GaAl$_4$N$_5$ (gallium aluminum nitride) (I-4), (100) surface, film thickness 3.5 Å / HSEsol / calculated band gap 1.60 eV
Nb2Rh2InSb (I-42d), (110) surface, 4.3 Å film / WC / calculated band gap 0.00 eV
Sr-Mg-Ag-In compound SrMgAg$_2$In$_2$ (P-3m1), (11-20) surface, film thickness 9.4 Å / HSE06 / calculated band gap 0.00 eV
NaCaCoH$_6$ (sodium calcium cobalt hydride) (F-43m) / HSE06 / calculated band gap 4.49 eV
Hf$_2$CuSi$_4$ (hafnium copper silicide) (Cmcm), (001) surface, film thickness 3.6 Å / HSE06 / calculated band gap 0.00 eV
CrBr$_2$ (chromium bromide) (P4$_2$/mnm), (001) surface, film thickness 7.5 Å / HSE06 / calculated band gap 1.93 eV
Ca-Rh-Ag compound Ca$_4$RhAg$_3$ (R-3m) / r2SCAN / calculated band gap 0.00 eV
Mg-Nb-Co compound MgNbCo$_2$ (Fm-3m), (110) surface, film thickness 6.3 Å / PBEsol+DMFT / calculated band gap 0.00 eV
KNa$_2$CrO$_4$ (potassium sodium chromium oxide) (I-42m), (100) surface, film thickness 14.4 Å / HISS / calculated band gap 3.20 eV
Hf2Se, (0001) film, about 12 Å thick, with Ti for the outermost Hf / r²SCAN+SOC / calculated band gap 0.00 eV
Nb$_5$Te$_4$ (niobium telluride) (I4/m), (101) surface, film thickness 13.7 Å / r²SCAN+SOC / calculated band gap 0.00 eV
Ca2PbSnO6 (P21/c), (010) surface, 11.6 Å film / HSEsol / calculated band gap 2.31 eV
TlNi$_3$O$_6$ (thallium nickel oxide) (C2/m), (010) surface, film thickness 16.9 Å / HSE06 / calculated band gap 1.29 eV
PtCuZn3 (C2/c) / HISS / calculated band gap 0.00 eV
AsIn$_3$Sb$_2$ (C2/m) / HSE06 / calculated band gap 0.00 eV
Ir-Ni-Cu compound IrNiCu$_4$ (P4/mmm) / LDA / calculated band gap 0.00 eV
Hf$_2$Co$_6$B (hafnium cobalt boride), film with its surfaces parallel to the (111) planes, ≈9-Å-thick layer with the outermost Co substituted by Ir, indices in the ordered crystal's lattice basis / HSE06 / calculated band gap 0.00 eV
Ge$_2$Si$_3$Sn (Cm), (010) surface, hydrogen-terminated film, 4.0 Å thick / vdW-DF2 / calculated band gap 2.06 eV
Co-Pd-Ni compound CoPdNi$_3$ (Cm), (010) surface, film thickness 7.6 Å / HISS / calculated band gap 0.00 eV
Au-Zn-Ga compound Au$_5$Zn$_2$Ga$_2$ (C2/m), (100) surface, film thickness 13.8 Å / HSEsol / calculated band gap 0.00 eV
La-Pd-In compound La$_6$PdIn$_2$ (P-62m) / N12 / calculated band gap 0.00 eV
BaSr2Nb2O8 (R3m) / MS2 / calculated band gap 4.71 eV
TaSn$_2$Se$_6$ (tantalum tin selenide) (C2/m), nanosheet, 2 monolayers / HSE06+D3(BJ) / calculated band gap 0.00 eV
AsB$_4$Bi$_2$P (R3m) / HSE06 / calculated band gap 0.67 eV
BrClHNa (Cm), (010) surface, film thickness 8.8 Å / r2SCAN / calculated band gap 5.35 eV
Ag-Zn-Al compound Ag$_4$Zn$_5$Al (P4/mmm), (110) surface, film thickness 3.9 Å / HSE06 / calculated band gap 0.00 eV
FeSi (Pm-3m), (110) surface, 9.7 Å film / HSE06 / calculated band gap 0.00 eV [experiment: bulk FeSi (cubic B20, P213): band gap 0.07 eV (single crystal, 10 K, infrared reflectivity with Kramers-Kronig analysis)]
Ti5WGe2Si2 (Cmmm), (010) surface, 4.4 Å film / HSE06 / calculated band gap 0.00 eV
Mg$_4$Rh$_5$Ge (magnesium rhodium germanide) (P4/mmm), (110) surface, film thickness 8.6 Å / HSE06 / calculated band gap 0.00 eV
Ta-Pt compound TaPt$_2$ (I4/mmm), (001) surface, film thickness 16.8 Å / HSE06 / calculated band gap 0.00 eV
Ba$_3$In$_2$O$_4$S$_2$ (I4/mmm), (101) surface, film thickness 12.7 Å / HISS / calculated band gap 1.95 eV
Ti3ZnC (R-3m) / HSE06 / calculated band gap 0.00 eV